DFT results

ScB5N6 (P-6m2) by r2SCAN+D3(BJ) → volume per atom 10.2 Å³/atom
AgI (Pm-3m) by PET-OMAD-S (machine-learned potential) (remark: doubtful: the cell is unstable against strain in DFT) → elastic tensor component C11 82.68 GPa, elastic tensor component C12 21.24 GPa, elastic tensor component C44 -21.29 GPa
tetragonal MgVPCl (P4/mmm), (001) biaxial strain, ε_∥ = -2.25%, ε_⊥ = 0 by PBEsol (remark: doubtful) → D(E) averaged from about 0.4 eV below to about 0.4 eV above E_F 0.649 states/eV per atom
alpha-Li₃Sb by LDA → volume per atom 18.4 Å³/atom [measured: volume = 19.88 Å³/atom (diffraction)]
tetragonal Co₇PtPd₆ (P4/mmm), at 8 GPa by WC → D(E) averaged from about 0.4 eV below to about 0.4 eV above E_F 1.173 states/eV per atom, near-E_F spin polarization -68.21 %, max. atomic spin moment m_s 1.865 μB
trigonal Ti₃Se₂Te₄ (P3m1), +4.5% uniaxial strain parallel to [112̄0] by PBE+D3(BJ) → D(E) averaged from about 0.2 eV below to about 0.2 eV above E_F 0.445 states/eV per atom, ΔE vs. the undeformed cell 11.23 meV atom⁻¹, σ_uniaxial (tensile > 0) 3.432 GPa
monoclinic GeSSe (C2) by PBEsol (remark: doubtful) → D(E) averaged from about 0.4 eV below to about 0.4 eV above E_F 0.274 states/eV per atom
cubic NbTiMo₂ (Fm3̄m) by PBEsol → computed band gap E_g 0.00 eV
tetragonal Li₂PdH₄ (I4/mmm), biaxially strained by +3% in the (001) plane by PBE → unit cell dimension a 4.985 Å, lattice constant c 5.629 Å, ρ 2.952 g/cc, mean nearest-neighbor separation 1.824 Å, shortest Pd nearest-neighbour distance 1.650 Å, longest Pd–neighbour distance in the first coordination sphere 1.650 Å
tetragonal Ba₃Zr₂Te₇ (I4/mmm) by PBE (remark: without LO-TO splitting) → highest Γ-point phonon frequency 185 1/cm
triclinic ordered MgSn₀.₂₅Ge₀.₂₅Si₀.₅O₃ (P1), biaxially strained by -1% in the (100) plane by LDA (remark: doubtful) → direction-averaged hole mass m_h (harmonic mean) 4.029 mₑ
tetragonal ordered Ge₀.₅Sn₀.₅O (P4mm) by PBE0@PBE → computed band gap E_g 2.22 eV
cubic Li₂LaIn (Fm3̄m) by PBE → volume per atom 22.6 Å³/atom
monoclinic LiGaAs₂O₇ (C2) by PBE0@PBE → computed band gap E_g 5.13 eV
MgZn3O4 (Pm), -0.75% biaxial strain in the (010) plane by PBEsol → volume per atom 11.8 Å³/atom
tetragonal ordered Zr₀.₇₅Hf₀.₂₅S₂ (P4̄m2) by PBEsol (remark: without LO-TO splitting) → highest Γ-point phonon frequency 372 1/cm
C, 2D slab, +1% in-plane uniaxial strain perpendicular to the shortest lattice vector, other dimensions fixed by LDA → electron affinity (EA) 4.52 eV
tetragonal AgTlTe₂ (I4̄m2) by r2SCAN → unit cell dimension a 3.582 Å, lattice constant c 18.69 Å, ρ 7.860 g/cc, mean nearest-neighbor separation 2.990 Å [measured: a = 3.92, c = 15.22 Å (298 K)]
ilmenite-type ZnTiO3 (R-3) by PBEsol → ε_s 25.4 [measured: static permittivity = 19 (microwave dielectric resonator)]
monoclinic BaSb₂Co₂O₇ (C2) by PBE+U → unit cell dimension a 9.806 Å, cell length b 5.527 Å, lattice constant c 8.797 Å, β (conventional cell) 111.0 degrees
trigonal ordered Cd₀.₅Hg₀.₅S (P3m1), ordered, space group P3m1, 17% unlike pairs by TPSS → computed band gap E_g 0.32 eV
rhombohedral BaAg₄PSb (R3m) by r2SCAN → computed band gap E_g 0.00 eV
Ni2GeSi (Pmn21), +1% biaxial strain in the (010) plane by optB88-vdW → computed band gap E_g 0.00 eV
monoclinic ordered Mg₀.₅Zn₀.₅GeO₂ (Pm), ordered, space group Pm, 58% unlike pairs by PBEsol → relative energy taking the Pm atomic ordering with 50% unlike-species pairs as zero -67.88 meV atom⁻¹
rhombohedral InSbSe₃ (R3m) by MACE-MPA-0+D3(BJ) (machine-learned potential) → formation energy from the elements -0.43 eV per atom
monoclinic ordered Ta₀.₅Nb₀.₅VO₅ (Pm), +2% uniaxial strain parallel to [010] by revPBE → conduction-band effective mass 2.41 mₑ
hexagonal Li₄Sr (P6₃/mmc), -2.4% uniaxial strain parallel to [0001] by WC → D(E) averaged from about 0.4 eV below to about 0.4 eV above E_F 0.611 states/eV per atom
Nb6InSn (Pm-3) by PBE → unit cell dimension a 5.326 Å, ρ 8.692 g/cc, mean nearest-neighbor separation 2.712 Å
hexagonal Co₂AgCu (P6̄m2) by optB88-vdW (remark: doubtful: it includes the strain energy of another functional's geometry) → formation energy from the elements 0.36 eV per atom
cubic Sr₂OsGeO₆ (Fm3̄m) by revPBE → magnetic moment per atom 0.21 μB per atom
orthorhombic SrZrO₃ (Cmcm), (001) biaxial strain, ε_∥ = -2.25%, ε_⊥ = 0 by PBEsol (remark: doubtful) → ΔE vs. the undeformed cell 17.16 meV atom⁻¹
La3TiAl2O9 (P4/mmm), +1% biaxial strain in the (001) plane by PBEsol → D(E) averaged from about 0.4 eV below to about 0.4 eV above E_F 0.202 states/eV per atom, near-E_F spin polarization 27.91 %, max. atomic spin moment m_s 0.411 μB, ΔE vs. the undeformed cell 2.232 meV atom⁻¹, average in-plane normal stress (+ tensile, − compressive) 3.430 GPa